First-principles data

[optB88-vdW] orthorhombic W₂Se₃Te (Imm2), Imm2 atomic arrangement with 36% mixed pairs: atomic volume = 23.0 Å³ per atom
[PET-OMAD-S (machine-learned potential)] ZrTi2N3 (Immm), -0.5% biaxial strain in the (001) plane: atomic volume = 10.1 Å³ per atom
[DFT-LDA] rhombohedral TlSbPF (R3m), +0.75% strain applied along the [11̄00] axis (remark: doubtful: it relaxed to a cell whose proportions differ from the given one's by over 8%): atomic volume = 21.5 Å³ per atom
[PBE+D3(BJ)] WTiSSe3 (P3m1), -4.5% biaxial strain in the (0001) plane: atomic volume = 18.4 Å³ per atom
[r2SCAN meta-GGA] TaWMo2Si8 (Pmmm), +0.75% biaxial strain in the (100) plane: atomic volume = 13.8 Å³ per atom
[DFT (PBEsol)] cubic YRh₃C (Pm3̄m), +3% strain applied along the [111] axis: atomic volume = 14.2 Å³ per atom
[DFT (PBEsol)] trigonal YInN₂ (P3m1): atomic volume = 13.4 Å³ per atom
[PET-OMAD-S (machine-learned potential)] hexagonal Ag₂Bi (P6/mmm): atomic volume = 21.3 Å³ per atom
[MACE-MPA-0 (machine-learned potential)] rhombohedral SnSi₆C₇ (R3m), -2% isotropic strain within the (112̄0) plane: atomic volume = 11.0 Å³ per atom
[DFT (PBEsol)] L12 Fe3Ni (Pm-3m), -3.6% biaxial strain in the (111) plane: atomic volume = 9.9 Å³ per atom
[r2SCAN meta-GGA] orthorhombic GeSi₂N₄ (Imma): atomic volume = 8.8 Å³ per atom
[DFT (PBE)] Hf2Ag (Cmcm): atomic volume = 20.5 Å³ per atom
[SevenNet-0 (machine-learned potential)] tetragonal Pb₂BiTaO₆ (I4/m): atomic volume = 15.5 Å³ per atom
[MACE-MPA-0 (machine-learned potential)] monoclinic Mg₂SiO₄ (C2/m), P = 7.5 GPa: atomic volume = 10.4 Å³ per atom [experiment: Mg2SiO4 (Pnma) at ambient pressure: volume = 10.37 Å³/atom (295 K, diffraction)]
[DFT (PBE)] orthorhombic HfSiO₄ (Cmmm), P = 6 GPa: atomic volume = 10.2 Å³ per atom [experiment: HfSiO4 (I41/amd) at ambient pressure: volume = 10.73 Å³/atom (diffraction)]
[PET-OMat-S+D3(BJ) (machine-learned potential)] hexagonal WS₂ (P6₃/mmc), +2% isotropic strain within the (0001) plane: atomic volume = 18.2 Å³ per atom [experiment: unstrained WS2 (P63/mmc): volume = 17.68 Å³/atom (diffraction)]